Computed values

WC predicts that α-SiZr in Pnma has a computed VBM–CBM gap of 0.0 eV. When it is measured, the band gap is 0 eV (B27, metallic, no gap).

GGA-PBE gives a 2D sheet of ordered Mo0.5W0.5S2 an electron affinity χ of 4.1 eV.

r²SCAN gives the neutral tellurium vacancy in a sheet of MoTe2 (supercell of 36 atoms) (remark: doubtful) an electron affinity χ of 4.1 eV.

r²SCAN predicts that CHf5N4 in R-3m has a density of states within about 0.4 eV of the Fermi energy of 0.271 states/eV per atom.

DFT-LDA gives HfO8Ti2V in P2 (remark: doubtful) a density of states within about 0.4 eV of the Fermi energy of 0.278 states/eV per atom and a near-E_F spin polarization of 81.75 %.

MACE-MPA-0 (machine-learned potential) gives HfLa4O12Zr2 in R-3 a C44 of 72.91 GPa, a maximum phonon frequency at Γ (simulation cell) of 709.5 cm^-1, a mixing enthalpy with respect to R-3 La4Zr3O12 and R-3 La4Hf3O12 of -1.432 meV per atom, a Poisson's ratio (Voigt–Reuss–Hill average) of 0.289, a longitudinal sound speed in the polycrystalline material of 5.759 km s⁻¹ and a shear sound speed (polycrystalline) of 3.137 km s⁻¹.

GGA-PBEsol predicts that the (1 0 0) face of monoclinic Ga2O3 (6.0 Å slab) has an average nearest-neighbor distance ⟨d_NN⟩ of 1.868 Å, a slab thickness between the outermost nuclei of 4.115 Å and a shortest nearest-neighbor distance of 1.853 Å.

SevenNet-0 (machine-learned potential) predicts that CoCu in P63/mmc has an E_f of 0.1 eV atom⁻¹.

HSE06@PBE predicts that the (1 1 0) face of ordered Ge0.5Si0.5O2 in I41md (4.4 Å slab) has an ionization energy of 10.0 eV.

GGA-PBE predicts that As2In6P3Sb in Cm has an E_f of 0.0 eV atom⁻¹.

r²SCAN gives Au3S2Se4Y3 in R3 an average volume per atom of 26 Å³ per atom.

DFT-LDA predicts that a sheet of β-GaSe in P63/mmc (3 layers) has a cleavage energy of 0.1 J m-2.

GGA-PBEsol predicts that O9Sr3Ti2Zr in P-3m1 has a m_e* of 0.57 m_0.

r²SCAN predicts that the neutral oxygen vacancy (site 4 of 6) in ordered Hf0.75Zr0.25O2 in Amm2 (24-atom cell, μ_i = μ_i(pure element)) (remark: doubtful: it includes the strain energy of another functional's geometry) has an E_form of 6.5 eV.

GGA-PBEsol predicts that the neutral carbon vacancy in CHfNZr in R3m (supercell of 28 atoms) has a density of states within about 0.4 eV of the Fermi energy of 0.261 states/eV per atom.

PBE+D3(BJ) gives a 2D sheet of AlGaMgS4 in R3m (N = 2 layers) a computed VBM–CBM gap of 0.0 eV.

HSE06@PBE predicts that the (11-20) face of ordered Hg0.25Zn0.75S in P3m1 (3.9 Å slab) has an electron affinity χ of 3.3 eV.

r²SCAN predicts that the (010) surface of RuGeO4 in Cmmm (9.5 Å film) has an E_vac − E_F of 6.4 eV.

GGA-PBE predicts that the (11-20) face of AuGaLi4Mg2 in R3m (11.5 Å slab) (remark: doubtful) has a density of states within about 0.2 eV of the Fermi energy of 0.380 states/eV per atom.

GGA-PBE gives the (11-20) face of PtSeTe in P3m1 (3.9 Å slab) an average nearest-neighbor distance ⟨d_NN⟩ of 2.523 Å, a slab thickness between the outermost nuclei of 2.409 Å and a shortest nearest-neighbor distance of 2.517 Å.

GGA-PBEsol predicts that the (1 1 0) face of Hg2K in Imma (8.6 Å slab) has a computed VBM–CBM gap of 0.0 eV. Experimentally, bulk Hg2K (Imma) has a band gap of 0 eV (a metal, no gap).

WC gives B19 IrMo a density of states within about 0.2 eV of the Fermi energy of 0.702 states/eV per atom and an average band velocity magnitude at E_F of 5.514 10⁵ m/s.

PBE+D3(BJ) gives BaCdO2 in P4/mmm (remark: doubtful) a density of states within about 0.4 eV of the Fermi energy of 0.120 states/eV per atom.

DFT-LDA predicts that the neutral hafnium vacancy in ordered Hf0.25Zr0.75N in C2/m (supercell of 32 atoms) has a density of states within about 0.4 eV of the Fermi energy of 0.263 states/eV per atom.

GGA-PBEsol gives sodium replacing calcium in CaF4Mg in P4/mmm (1/4 substitution) (remark: doubtful: the moment doesn't fit the electron count, so bands are partly filled on this k-mesh) a total magnetization of the cell of 0.810 Bohr magnetons and a maximum local spin moment of 0.060 Bohr magnetons.

BLYP predicts that the (11-20) face of ordered Mg0.5Zn0.5O in P3m1 (4.9 Å slab) has an ionization energy of 5.5 eV.

r²SCAN gives C40 NbSi2 in P6422 a density of states within about 0.2 eV of the Fermi energy of 0.362 states/eV per atom.

GGA-PBEsol gives the (001) surface of TiGe2O6 in C2 (5.8 Å film) an electron affinity χ of 4.9 eV.

GGA-PBE gives rhombohedral AlLaO3 a static dielectric constant ε_0 of 29. Experimentally, it has a static permittivity of 24 (perovskite, 300 K, length-dependent impedance measurement).

GGA-PBE predicts that the (1 1 0) face of ordered K0.5Na0.5Au in P4/mmm (8.0 Å slab) has an average nearest-neighbor distance ⟨d_NN⟩ of 3.123 Å, a slab thickness between the outermost nuclei of 5.763 Å and a shortest nearest-neighbor distance of 2.996 Å.

r2SCAN+rVV10 predicts that Cu15Al4 in P4/mmm has a density of states within about 0.4 eV of the Fermi energy of 0.300 states/eV per atom.

revPBE predicts that a (100) film of Ga2PAs (about 8 Å thick ({11-20} on the underlying hexagonal axes), with N for the outermost As) has an ionization energy of 5.3 eV.